Simulation summary

1. Ni2Al3 (I4/mmm): PET-OMat-S (machine-learned potential) (remark: without LO-TO splitting) highest phonon wavenumber at q = 0 (without LO–TO splitting) 382 cm⁻¹
2. marcasite FeS2 (Pnnm): PET-OMAD-S (machine-learned potential) (remark: without LO-TO splitting) highest phonon wavenumber at q = 0 (without LO–TO splitting) 458 cm⁻¹ [experiment: highest zone-centre phonon = 455 cm⁻¹ (Raman scattering)]
3. NiMnO2 (Cmmm), under 8 GPa pressure: r²SCAN (remark: without LO-TO splitting) highest phonon wavenumber at q = 0 (without LO–TO splitting) 536 cm⁻¹
4. HfSb2 (P4/nmm), +4.5% shear strain between [110] and [001]: r²SCAN (remark: without LO-TO splitting) highest phonon wavenumber at q = 0 (without LO–TO splitting) 199 cm⁻¹
5. Co2MnVTa2 (C2/m): r²SCAN (remark: doubtful; without LO-TO splitting) highest phonon wavenumber at q = 0 (without LO–TO splitting) 364 cm⁻¹
6. PtLiCsF6 (P312): SevenNet-0 (machine-learned potential) (remark: without LO-TO splitting) highest phonon wavenumber at q = 0 (without LO–TO splitting) 560 cm⁻¹
7. TiSi4C5 (P3m1): PET-MAD-S 1.6 (machine-learned potential) (remark: without LO-TO splitting) highest phonon wavenumber at q = 0 (without LO–TO splitting) 900 cm⁻¹
8. ZnRu2Mo (Fm-3m), under 10 GPa pressure: HISS (remark: without LO-TO splitting) highest phonon wavenumber at q = 0 (without LO–TO splitting) 276 cm⁻¹
9. Pb5SrTe6 (C2/m): r²SCAN (remark: without LO-TO splitting) highest phonon wavenumber at q = 0 (without LO–TO splitting) 123 cm⁻¹
10. MoW3S3Se5 (P3m1): PET-MAD-S 1.6+D3(BJ) (machine-learned potential) (remark: without LO-TO splitting) highest phonon wavenumber at q = 0 (without LO–TO splitting) 415 cm⁻¹
11. LiCsSe (P4/nmm): PET-OMat-S+D3(BJ) (machine-learned potential) (remark: without LO-TO splitting) highest phonon wavenumber at q = 0 (without LO–TO splitting) 344 cm⁻¹
12. calcium titanate-type magnesium aluminate, uniaxial strain ∥ [001]: -0.5%: GGA-PBEsol (remark: without LO-TO splitting) highest phonon wavenumber at q = 0 (without LO–TO splitting) 793 cm⁻¹ [experiment: unstrained MgAl2O4 (cubic spinel, Fd-3m): highest zone-centre phonon = 782 cm⁻¹ (single crystal, Raman spectroscopy)]
13. AlTl2H5 (P4/mmm): HSE (remark: without LO-TO splitting) highest phonon wavenumber at q = 0 (without LO–TO splitting) 1483 cm⁻¹
14. ordered Al0.5Ga0.5Pd (Cmcm): GGA-PBEsol (remark: without LO-TO splitting) highest phonon wavenumber at q = 0 (without LO–TO splitting) 270 cm⁻¹
15. ordered Sn0.375Ge0.625 (Cm), (001) plane strained biaxially by +3%, remaining dimensions unchanged: GGA-PBEsol (remark: without LO-TO splitting) highest phonon wavenumber at q = 0 (without LO–TO splitting) 237 cm⁻¹
16. Zn3CdMg2O6 (P3m1), (10-10) plane strained biaxially by +1.6%, remaining dimensions unchanged: r²SCAN (remark: without LO-TO splitting) highest phonon wavenumber at q = 0 (without LO–TO splitting) 611 cm⁻¹
17. Mg2CaAs2O8 (P-3): MACE-MPA-0 (machine-learned potential) (remark: without LO-TO splitting) highest phonon wavenumber at q = 0 (without LO–TO splitting) 970 cm⁻¹
18. beta-arsenic tritelluride, uniaxial strain ∥ [0001]: -3%: r2SCAN+D3(BJ) (remark: without LO-TO splitting) highest phonon wavenumber at q = 0 (without LO–TO splitting) 203 cm⁻¹ [experiment: unstrained As2Te3 (R-3m): highest zone-centre phonon = 198.3 cm⁻¹ (powder, 295 K, Raman scattering)]
19. Zr4C2SSe (P-6m2): HSE (remark: without LO-TO splitting) highest phonon wavenumber at q = 0 (without LO–TO splitting) 578 cm⁻¹
20. ordered CaTe0.2Se0.8 (Immm): r²SCAN (remark: without LO-TO splitting) highest phonon wavenumber at q = 0 (without LO–TO splitting) 242 cm⁻¹
21. Mn4BeSe2Te3 (Cm): SevenNet-l3i5 (machine-learned potential) (remark: not the ground state; without LO-TO splitting) highest phonon wavenumber at q = 0 (without LO–TO splitting) 392 cm⁻¹
22. InAg2Ti (P4mm): PET-OMAD-S (machine-learned potential) (remark: without LO-TO splitting) highest phonon wavenumber at q = 0 (without LO–TO splitting) 222 cm⁻¹
23. MnCr2Ta (F-43m), +1.2% (111) biaxial strain: HSE (remark: without LO-TO splitting) highest phonon wavenumber at q = 0 (without LO–TO splitting) 309 cm⁻¹
24. CoTa4Si (I422), uniaxial strain ∥ [110]: -0.8%: GGA-PBEsol (remark: without LO-TO splitting) highest phonon wavenumber at q = 0 (without LO–TO splitting) 436 cm⁻¹